Simulation summary

| crystal | symmetry | case | method | result | observed |
|---|---|---|---|---|---|
| zinc-blende CdSe | F-43m | +2.25% uniaxial strain along [111], other dimensions held | PBEsol | electron band mass 0.05 m_0 | CdSe (F-43m): electron mass = 0.119 m_e (film, doped, 10.5 nm, 4.2 K, cyclotron resonance) |
| C48H20Cl4 | P-1 | at 4 GPa | LC-ωPBE | theoretical smallest valence-to-conduction band gap at the same k-point 6.544 eV | - |
| CeNiCd | No. 189 | - | PBEsol | formation energy per atom -0.25 eV/atom | - |
| VNi2Si | No. 11 | under 20 GPa | r2SCAN | d_max from Ni to its first coordination shell 2.649 angstrom; volumetric strain -7.522 % | - |
| hexagonal cadmium sulfide | - | - | GW (G0W0@PBE) | theoretical smallest valence-to-conduction band gap at the same k-point 2.040 eV | band gap = 2.4 eV (greenockite) |
| V2CrMo3Mn6 | No. 107 | under 6 GPa | MACE-MPA-0 (machine-learned potential) | volume per atom 12.3 Å^3/atom | - |
| MgYCu2 | P63/mmc | at 10 GPa | PBEsol | theoretical bandgap 0.00 eV | - |
| NaRb2Ag3BiSb | No. 160 | - | PET-OMat-S (machine-learned potential) | compression modulus 8 GPa | - |